Computed values

DFT (r2SCAN) gives a Zn-for-Al substitution (4-fold site) in Y2Cu4GaAl3 [C222] (substituted fraction x = 1/9) a substitution energy E_sub of 0.49 eV.

HSEsol gives Bi2SOTe [I-4m2] a calculated E_gap of 0.26 eV.

DFT-PBEsol predicts that the (100) surface of matlockite-type BaFI [P4/nmm] (9.2 Å film) has a calculated E_gap of 3.74 eV.

DFT-PBEsol predicts that Sn3Se4 [C2/m] (remark: without LO-TO splitting) has a highest phonon wavenumber at q = 0 (without LO–TO splitting) of 189 cm^-1.

SCAN+rVV10 gives a W-for-Ta substitution (site 2 of 2) in HfTaNbC3 [P4mm] (substituted fraction x = 1/8) (remark: doubtful: it includes the strain energy of another functional's geometry) a substitution energy E_sub of 1.94 eV.

DFT (r2SCAN) gives NiGaSnSiO6 [R3] a volume per atom of 9.9 Å³ per atom.

DFT-PBEsol predicts that the (010) face of Cs2SrSn2Se4 [C2/m] (4.2 Å thick film) (remark: doubtful: the cells may differ in a second way, such as a distortion that only some of them made, so their differences needn't come from the stated change) has a calculated E_gap of 1.26 eV.

HISS+SOC gives the (100) face of CaGa2SiN4 [I-42m] (7.4 Å thick film) a calculated E_gap of 1.67 eV.

DFT-PBEsol predicts that a (100) surface slab of BaAu3Ge (about 12 Å thick, orientation given in the ordered crystal's axes, with silver in place of the outermost gold) has a DOS near EF (about ±0.2 eV) of 0.477 states/eV per atom.

DFT (LDA) predicts that Au2Ag4InSn3 [Amm2] (remark: doubtful: it includes the strain energy of another functional's geometry) has an E_form of 0.01 eV atom⁻¹.

N12-SX predicts that neutral interstitial H in aluminium monoxycarbide [I-42d] (32-site supercell) has a calculated widest band gap in the vicinity of the Fermi level of 2.490 eV and a calculated HOMO-LUMO gap of 0.000 eV.

hybrid DFT (HSE06) gives Ga5N3As2 [C2] an a-axis length of 10.95 Å, a cell length b of 4.963 Å, a c of 7.781 Å, a crystallographic density Dx of 5.932 g/cm³, a nearest-neighbor distance averaged over all atoms of 2.067 Å and a β (conventional cell) of 134.3 °.

DFT (r2SCAN) gives a neutral Al vacancy (site 2 of 3) in RuCo2Ni3Al6 [I4mm] (24-site supercell) a DOS near EF (about ±0.4 eV) of 0.362 states/eV per atom, a spin polarization near the Fermi level of 18.17 %, a total spin magnetic moment of the cell of 3.499 μ_B and a largest on-site spin moment of 0.995 μ_B.

GAM predicts that a Cd-for-In substitution in HInO2 [P213] (substituted fraction x = 1/8) has a calculated widest band gap in the vicinity of the Fermi level of 1.522 eV and a calculated HOMO-LUMO gap of 0.000 eV. In the lab, HInO2 (Pmn21) shows an optical gap of 3.7 eV (at an unstated temperature, by diffuse reflectance, on a powder).

DSH gives a F-for-O substitution (4-fold site) in ScHf2NbO8 [C2] (substituted fraction x = 1/16) a calculated widest band gap in the vicinity of the Fermi level of 2.885 eV, a calculated HOMO-LUMO gap of 2.615 eV and a total spin magnetic moment of the cell of 1 μ_B.

DFT-PBEsol gives the (11-20) face of Li2YO6I [R-3] (5.1 Å thick film) an E_surf of 1.24 J/m^2.

SevenNet-l3i5 (machine-learned potential) gives Rb4I3BrF4 [Amm2] a polycrystalline transverse sound velocity of 1.120 km/s and a Debye temperature derived from elastic moduli of 119.9 K.

DFT-PBEsol predicts that the (100) face of CsH2I [Pmmn] (10.8 Å thick film) has a valence band maximum below the vacuum level of 5.37 eV.

r2SCAN+rVV10 gives a Cu-for-Ag substitution in W4Ag [I4/m] (substituted fraction x = 1/5) a substitution energy E_sub of -0.77 eV.

hybrid DFT (HSE06) gives V2Co3NiSi6 [R3m] a DOS near EF (about ±0.4 eV) of 0.273 states/eV per atom.

DFT-PBEsol predicts that a neutral Rh vacancy in Mg2TiRh4In [P4/mmm] (supercell size: 32 atoms, reference: pure elements) has a defect formation enthalpy ΔHf of 1.82 eV.

hybrid DFT (HSE06) predicts that ordered Hf0.25Ti0.75Si [Pmc21] has a calculated E_gap of 0.00 eV.

hybrid DFT (HSE06) predicts that Ca2VMnO7 [Cm] has an a-axis length of 7.185 Å, a cell length b of 9.309 Å and a c of 4.907 Å.

DFT (r2SCAN) gives the (10-10) face of Ti10Sn7 [P-31m] (14.1 Å thick film) an E_surf of 1.56 J/m^2.

HISS gives silver(I) tricyanomethanide [Ima2] a calculated widest band gap in the vicinity of the Fermi level of 5.268 eV and a calculated HOMO-LUMO gap of 5.268 eV.

HISS+SOC predicts that the (110) face of TiNbPdZn [P4mm] (7.9 Å thick film) has a calculated E_gap of 0.00 eV.

DFT-PBEsol gives the (110) face of Li2CdTl [F-43m] (4.8 Å thick film) a nearest-neighbor distance averaged over all atoms of 2.864 Å, a separation of the film's two opposite outermost atomic planes of 2.580 Å and a smallest interatomic separation of 2.856 Å.

SOGGA predicts that the (100) face of ErCu2Si2 [I4/mmm] (3.9 Å thick film) has a WF of 4.01 eV.

DFT-PBEsol predicts that the (110) surface of MnCo4 [I4/m] (11.6 Å film) (remark: doubtful) has an E_surf of 3.30 J/m^2.

PBEsol+DMFT gives the (100) face of FePt4Ni3 [I4/mmm] (3.8 Å thick film) a calculated E_gap of 0.00 eV.

r2SCAN+rVV10 gives a neutral In-on-P antisite defect in In5NP4 [I-4] (supercell size: 30 atoms, reference: pure elements) (remark: doubtful: it includes the strain energy of another functional's geometry) a defect formation enthalpy ΔHf of 2.70 eV.

SCAN gives Pb4CdS5 [Immm] (remark: doubtful: it includes the strain energy of another functional's geometry) an E_form of -0.59 eV atom⁻¹.